{"compound": "HfTaNbC3", "space_group": "No. 107", "system": "Ti_Nb, site fraction 1/5", "method": "RPBE", "electronic DOS in a window of about ±0.4 eV centered on the Fermi energy [states/eV per atom]": 0.305}
{"compound": "Ti3Nb3Al2C4", "space_group": "No. 156", "method": "DFT-PBEsol", "electronic DOS in a window of about ±0.4 eV centered on the Fermi energy [states/eV per atom]": 0.354}
{"compound": "monoclinic CoGe", "space_group": "C2/m", "method": "MACE-MPA-0 (machine-learned potential)", "atomic volume [Å^3/atom]": 13.2}
{"compound": "Pd", "space_group": "Fm-3m", "system": "In substituting for Pd, 1 in 27", "method": "DFT-PBE", "lattice parameter along the a axis [Å]": 3.953, "average of the 12 shortest interatomic distances from the doping site [Å]": 2.804, "ΔV_atom/V_atom [%]": 1.079}
{"compound": "ferroelectric LiNbO3", "system": "(11-20) slab, 7.8 Å slab", "method": "DFT-PBE", "calculated bandgap energy [eV]": 3.04, "measured": "bulk LiNbO3 (R3c): optical gap 3.91 eV (UV absorption edge at an absorption coefficient of 20 cm-1)"}
{"compound": "Ti2TaNbAl12", "space_group": "No. 47", "method": "DFT (r2SCAN)", "lattice parameter along the a axis [Å]": 3.824, "unit-cell parameter b [Å]": 7.647, "unit-cell edge length c [Å]": 8.565}
{"compound": "Pt2Si", "space_group": "No. 139", "system": "Au_Pt, site fraction 1/16", "method": "DFT-PBEsol", "substitution energy [eV]": 1.34}
{"compound": "HfO2", "space_group": "No. 61", "system": "neutral Vac_Hf, simulation box of 24 atoms", "method": "DFT-PBE", "cell spin magnetic moment [Bohr magnetons]": 4.001, "largest local magnetic moment (spin contribution) [Bohr magnetons]": 0.555}
{"compound": "PbSn2O3", "space_group": "No. 11", "method": "HSE06@PBE", "calculated Eg^dir [eV]": 2.421}
{"compound": "KLaFeTaO6", "space_group": "No. 99", "method": "DFT (r2SCAN)", "remark": "not the ground state", "electronic DOS in a window of about ±0.4 eV centered on the Fermi energy [states/eV per atom]": 0.102, "spin polarization P close to the Fermi level [%]": -30.41, "largest local magnetic moment (spin contribution) [Bohr magnetons]": 3.789}
{"compound": "zinc-blende CdS", "space_group": "F-43m", "system": "(110) surface, 12.6 Å film", "method": "DFT-PBE", "mean NN distance [Å]": 2.523, "film thickness measured between the outermost atomic centers [Å]": 10.81, "min. internuclear distance [Å]": 2.487}
{"compound": "SnTe2", "space_group": "No. 205", "system": "(001) slab, 14.9 Å slab", "method": "DFT-PBEsol", "surface energy per unit area [J/m^2]": 0.14}
{"compound": "Mo3Ag2", "space_group": "No. 12", "system": "(100) slab, 13.6 Å slab", "method": "DFT-PBEsol", "calculated bandgap energy [eV]": 0.00}
{"compound": "B1 InN", "system": "neutral H_i, in the indium-rich limit, using a cell of 32 atoms", "method": "PET-MAD-S 1.6 (machine-learned potential)", "E_form [eV]": 0.57}
{"compound": "PbC2O4", "space_group": "No. 2", "system": "ultrathin sheet, number of layers: 1", "method": "DFT (LDA)", "ionisation energy [eV]": 6.27}
{"compound": "BaPbTi2O6", "space_group": "No. 160", "method": "SevenNet-l3i5 (machine-learned potential)", "atomic volume [Å^3/atom]": 13.2}
{"compound": "BaCaHfSnO6", "space_group": "No. 82", "method": "DFT-PBEsol", "atomic volume [Å^3/atom]": 13.5}
{"compound": "Cs2LiIrC6N6", "space_group": "No. 225", "system": "Rb_Cs, site fraction 1/4", "method": "DFT-PBEsol", "substitution energy [eV]": 0.32}
{"compound": "VSnH", "space_group": "No. 187", "method": "DFT-PBEsol", "atomic volume [Å^3/atom]": 12.3}
{"compound": "LaYCuO4", "space_group": "No. 107", "system": "neutral Y_i, simulation box of 35 atoms", "method": "DFT-PBEsol", "maximum host-atom displacement [Å]": 1.681}
{"compound": "PdPtAsI", "space_group": "No. 160", "method": "PBE+D3(BJ)", "lattice parameter along the a axis [Å]": 3.963, "unit-cell edge length c [Å]": 18.48, "calculated density [g/cm3]": 9.976, "mean NN distance [Å]": 2.558, "average layer spacing d_avg [Å]": 6.159}
{"compound": "ZnSe", "method": "DFT-PBE", "lattice parameter along the a axis [Å]": 5.730, "calculated density [g/cm3]": 5.096, "mean NN distance [Å]": 2.481, "avg. distance from Se to its 4 NNs [Å]": 2.481, "measured": "a = 5.66 Å (cF8), density 5.26 g/cm³ (theoretical density)"}
{"compound": "CoNi3Si8", "space_group": "Cmmm", "system": "neutral Si vacancy (next to 2 Co, 2 Ni and 6 Si), 24-atom cell", "method": "DFT-PBEsol", "electronic DOS in a window of about ±0.4 eV centered on the Fermi energy [states/eV per atom]": 0.279}
{"compound": "CsCl-type FeRh", "method": "DFT-PBEsol", "remark": "doubtful", "electronic DOS in a window of about ±0.2 eV centered on the Fermi energy [states/eV per atom]": 0.935}
{"compound": "PbSnSTe", "space_group": "No. 160", "method": "DFT-PBE", "atomic volume [Å^3/atom]": 30.4}
{"compound": "InGa7As8", "space_group": "No. 1", "system": "neutral Vac_Ga (site 7 of 7), simulation box of 32 atoms", "method": "PBEsol+D3", "calculated largest spacing between adjacent energy levels near the Fermi level [eV]": 0.234, "calculated E_LUMO − E_HOMO [eV]": 0.000}
{"compound": "Pb2HfSnO6", "space_group": "No. 25", "method": "DFT-PBE", "atomic volume [Å^3/atom]": 14.4}
{"compound": "PbSeO3", "space_group": "No. 11", "system": "(001) slab, 6.4 Å slab", "method": "DFT-PBEsol", "ionisation energy [eV]": 5.92}
{"compound": "CdZnSeTe", "space_group": "No. 156", "system": "neutral Vac_Se, 36-atom simulation cell, with respect to the elemental phases", "method": "PET-OMat-S (machine-learned potential)", "E_form [eV]": 2.72}
{"compound": "Ga2NP", "space_group": "No. 156", "system": "(11-20) slab, 7.0 Å slab", "method": "PW91", "electron affinity [eV]": 4.22}
{"compound": "Na2Au", "space_group": "I4/mcm", "system": "(101) surface, 6.5 Å film", "method": "r²SCAN+SOC", "remark": "doubtful: it includes the strain energy of another functional's geometry", "surface energy per unit area [J/m^2]": 0.40}
{"compound": "Ti2SeS", "space_group": "No. 44", "method": "rVV10", "electronic DOS in a window of about ±0.2 eV centered on the Fermi energy [states/eV per atom]": 0.190}